When monoclinic Cd1 Co4 O5 in Cm is calculated with GGA-PBE (remark: doubtful: it includes the strain energy of another functional's geometry), the heat of formation is -0.71 eV/atom. We ran GGA-PBEsol on trigonal Al1 In2 N3 in P3m1 and found that its elastic tensor component C33 is 311.5 GPa, its elastic tensor component C44 is 52.73 GPa, its Poisson's ratio (Voigt–Reuss–Hill average) is 0.315, its HV (empirical estimate) is 9.687 GPa, its isotropic aggregate VP is 6.285 km s⁻¹ and its aggregate shear-wave velocity VS is 3.269 km s⁻¹. When rhombohedral Ga7 Te10 in R32 (uniaxial [11̄00] strain of +2.4%) is calculated with MACE-MPA-0 (machine-learned potential), the strain energy Es is 1.760 meV atom⁻¹ and the uniaxial stress (tension positive) is 0.687 GPa. We ran PBE+D3(BJ) on rhombohedral Li2 Nb1 P1 S6 in R3 and found that its lattice constant a is 6.140 Å, its length of lattice vector c is 17.88 Å, its crystallographic density Dx is 2.816 g cm⁻³, its mean distance to the closest neighbouring atom is 2.173 Å, its minimum first-shell distance around Li is 2.394 Å and its d_max from Li to its first coordination shell is 2.427 Å. When rhombohedral Ge4 Se1 Sn1 Te4 in R3m (uniaxial [0001] strain of +1.5%) is calculated with GGA-PBEsol, the strain energy Es is 0.750 meV atom⁻¹ and the uniaxial stress (tension positive) is 0.644 GPa. We ran r²SCAN+rVV10 on hexagonal Pd1 S2 in P6₃/mmc (remark: doubtful: it includes the strain energy of another functional's geometry) and found that its heat of formation is -0.02 eV/atom. When Pd1 S2 (Pbca) is measured, the formation enthalpy is -0.28 eV/atom (298 K, thermochemical tables). We ran r²SCAN on NaTaS3 in Cc (at 2 GPa) and found that its mean atomic volume is 20.8 A^3/atom. We ran GGA-PBEsol on tetragonal Cs1 K1 Mg1 Se2 in P4̄m2 and found that its heat of formation is -0.84 eV/atom. We ran r²SCAN+rVV10 on Ga2SeS in P3m1 (-3% biaxial strain in the (0001) plane) (remark: doubtful) and found that its electron effective mass m* is 0.48 m_e. We ran GGA-PBE on a two-dimensional (2D) nanosheet of S4 V1 W1 (constrained to the WMoS₄ lattice) and found that its work function is 5.84 eV. When orthorhombic Hf1 Si4 V2 Zr1 in Pmm2 (pressurized to 5 GPa) is calculated with r²SCAN, the lattice constant a is 3.525 Å, the cell parameter along the b axis is 7.240 Å, the length of lattice vector c is 4.744 Å, the crystallographic density Dx is 6.638 g cm⁻³, the mean distance to the closest neighbouring atom is 2.511 Å and the minimum first-shell distance around Si is 2.437 Å. We ran vdW-DF-cx on ZrMoCN in P3m1 and found that its mean atomic volume is 11.4 A^3/atom. When Cs2PbSnCl6 in P4/mmm (+0.75% shear strain between [110] and [001]) is calculated with PET-OMat-S (machine-learned potential), the strain energy Es is 0.034 meV atom⁻¹ and the shear stress is 0.040 GPa. When trigonal Mg1 Mn1 Te2 in P3̄m1 is calculated with WC (remark: not the ground state), the calculated bandgap energy is 0.00 eV. We ran LDA on HfSi in Cmmm and found that its mean atomic volume is 16.6 A^3/atom. In experiments on HfSi (Pnma), the volume is 16.97 Å³/atom (diffraction). We ran SevenNet-l3i5+D3(BJ) (machine-learned potential) on orthorhombic O6 Pb2 Ti1 Zr1 in Pmm2 (+1.6% equibiaxial strain in (001), other strain components zero) and found that its strain energy Es is 5.612 meV atom⁻¹ and its ⟨σ∥⟩ (tension positive) is 4.018 GPa. We ran optB88-vdW on cubic Ag1 Al5 S8 in F4̄3m (pressurized to 3 GPa) and found that its electron effective mass m* is 0.23 m_e. When rhombohedral Ge1 Sn1 in R3m (-0.8% (0001) biaxial strain) is calculated with GGA-PBEsol, the strain along the (0001) plane normal is 0.472 %. When PbNi3SnS2 in R-3m (+1.2% biaxial strain in the (0001) plane) is calculated with SevenNet-l3i5 (machine-learned potential), the strain energy Es is 1.042 meV atom⁻¹ and the ⟨σ∥⟩ (tension positive) is 0.806 GPa. When rhombohedral Ni5 Pd1 in R32 (ferromagnetically ordered) is calculated with GGA-PBE, the lattice constant a is 4.412 Å, the length of lattice vector c is 12.54 Å, the crystallographic density Dx is 9.421 g cm⁻³ and the mean distance to the closest neighbouring atom is 2.519 Å. We ran GGA-PBEsol on HfNiSi in F-43m and found that its lattice constant a is 5.720 Å, its crystallographic density Dx is 9.413 g cm⁻³ and its mean distance to the closest neighbouring atom is 2.477 Å. When Ta2NbMn8Al in P3m1 is calculated with GGA-PBE, the largest single-site spin moment (m_max) is 1.060 μB. We ran HSEsol on tetragonal Co2 O5 Sr2 in P4/mmm (spin-restricted) and found that its calculated bandgap energy is 0.00 eV. When tetragonal Cd2 Hf1 O6 Zr1 in P4/mmm (constrained to the Cd₂ZrTiO₆ lattice) is calculated with GGA-PBEsol, the calculated bandgap energy is 0.00 eV. We ran GGA-PBEsol on trigonal Cd1 S1 Se1 Zn1 in P3m1 and found that its crystallographic density Dx is 5.083 g cm⁻³, its mean distance to the closest neighbouring atom is 2.402 Å, its lattice constant a is 4.048 Å, its length of lattice vector c is 6.650 Å and its average distance from the Cd site to its 4 nearest neighbors is 2.538 Å. When Pd2NiB3 in Cmcm (+3% uniaxial strain along [010], other dimensions held) is calculated with r²SCAN, the near-Fermi-level density of states (DOS, window half-width ≈ 0.4 eV) is 0.299 states/eV per atom. We ran GGA-PBE on ZnAl2O4 spinel in Fd-3m (+1.5% biaxial strain in the (001) plane) and found that its calculated direct gap Eg,dir is 3.726 eV. We ran non-SCC DFTB (tight binding) on hexagonal O2 Si1 in P6₅22 and found that its mean atomic volume is 17.2 A^3/atom. Measurements on O2 Si1 (P3221) find a volume of 12.55 Å³/atom (diffraction). When a two-dimensional (2D) nanosheet of Nb1 S4 V1 (strained +2% along both in-plane axes) is calculated with GGA-PBEsol (remark: doubtful), the strain energy Es is 3.997 meV atom⁻¹ and the average in-plane stress σ2D (+ tensile, − compressive) is 2.246 N/m. When monoclinic Mn1 N2 Sn1 in C2/m is calculated with GGA-PBE, the near-Fermi-level density of states (DOS, window half-width ≈ 0.4 eV) is 0.096 states/eV per atom and the largest single-site spin moment (m_max) is 4.279 μB. We ran r²SCAN on trigonal Pb4 S1 Se1 Te2 in P3m1 and found that its electron effective mass m* is 1.03 m_e. When Li3Co2AgO6 in C2/m is calculated with GGA-PBEsol, the net spin moment is 0.03 μB/atom.